Simulation summary

When GeBi2In2Te7 in P-3m1 is calculated with rev-vdW-DF2, the crystal density is 6.988 g cm⁻³, the mean distance to the closest neighbouring atom is 3.015 angstrom, the a-axis length is 4.336 angstrom, the c is 23.55 angstrom and the In-site bond length averaged over the 6 nearest neighbours is 3.056 angstrom.

When RuSi2 in Fm-3m is calculated with DFT-PBEsol, the crystal density is 5.856 g cm⁻³, the mean distance to the closest neighbouring atom is 2.437 angstrom, the a-axis length is 5.629 angstrom and the Ru-site bond length averaged over the 8 nearest neighbours is 2.437 angstrom.

When BaSnTi2O6 in Amm2 is calculated with DFT-r2SCAN, the crystal density is 5.765 g cm⁻³, the mean distance to the closest neighbouring atom is 1.990 angstrom, the a-axis length is 7.819 angstrom, the b-axis lattice constant is 5.670 angstrom, the c is 5.818 angstrom and the Sn-site bond length averaged over the 5 nearest neighbours is 2.449 angstrom.

When BaRh2As2 (I4/mmm) is measured, a = 4.053, c = 12.77 Å (tetragonal ThCr2Si2 type, single crystal X-ray diffraction). When ThCr2Si2-type BaRh2As2 is calculated with DFT-PBEsol, the crystal density is 7.838 g cm⁻³, the mean distance to the closest neighbouring atom is 2.634 angstrom, the a-axis length is 4.036 angstrom, the c is 12.82 angstrom and the Rh-site bond length averaged over the 4 nearest neighbours is 2.446 angstrom.

We ran DFT-PBEsol on TeMoO6 in P4mm and found that its crystal density is 4.855 g cm⁻³, its mean distance to the closest neighbouring atom is 1.850 angstrom, its a-axis length is 5.331 angstrom and its c is 3.847 angstrom.

When ordered Hg3P0.5As0.5 in P-6m2 is calculated with DFT-PBE, the crystal density is 10.75 g cm⁻³, the mean distance to the closest neighbouring atom is 2.944 angstrom, the a-axis length is 4.843 angstrom, the c is 9.956 angstrom and the average first-shell bond length around the Hg site is 3.226 angstrom.

We ran DFT-PBEsol on Sn2GeSiTe8 in P-42m and found that its crystal density is 6.033 g cm⁻³, its mean distance to the closest neighbouring atom is 2.684 angstrom, its a-axis length is 6.734 angstrom, its c is 8.250 angstrom and its average first-shell bond length around the Te site is 2.957 angstrom.

In experiments on unstrained Si3N4 (phase not stated), the density is 3.18 g/cm³ (whiskers). When willemite-II Si3N4 in I-43d (+3% biaxial strain in the (001) plane) is calculated with DFT-PBEsol, the crystal density is 3.372 g cm⁻³, the mean distance to the closest neighbouring atom is 1.761 angstrom, the shortest Si nearest-neighbour distance is 1.761 angstrom, the d_max from Si to its first coordination shell is 1.771 angstrom and the strain component in the direction normal to (001) is -3.137 %.

When Pb2HfSnO6 in R3m is calculated with DFT-PBE, the crystal density is 9.292 g cm⁻³, the mean distance to the closest neighbouring atom is 2.135 angstrom, the a-axis length is 5.858 angstrom, the c is 14.57 angstrom and the Hf-site bond length averaged over the 6 nearest neighbours is 2.092 angstrom.

We ran DFT (LDA) on Au2Cl3 in R-3c and found that its crystal density is 7.763 g cm⁻³, its mean distance to the closest neighbouring atom is 2.569 angstrom, its a-axis length is 6.615 angstrom, its c is 16.94 angstrom and its Au-site bond length averaged over the 6 nearest neighbours is 2.620 angstrom.

We ran DFT-PBE on In2GaAlO4 in P-3m1 and found that its crystal density is 6.371 g cm⁻³, its mean distance to the closest neighbouring atom is 2.067 angstrom, its a-axis length is 2.987 angstrom, its c is 13.16 angstrom and its In-site bond length averaged over the 2 nearest neighbours is 2.294 angstrom.

When SnReS3Te in P3m1 is calculated with PBE+D3(BJ), the crystal density is 6.761 g cm⁻³, the mean distance to the closest neighbouring atom is 2.603 angstrom, the a-axis length is 3.307 angstrom, the c is 13.71 angstrom and the Sn-site bond length averaged over the 6 nearest neighbours is 2.927 angstrom.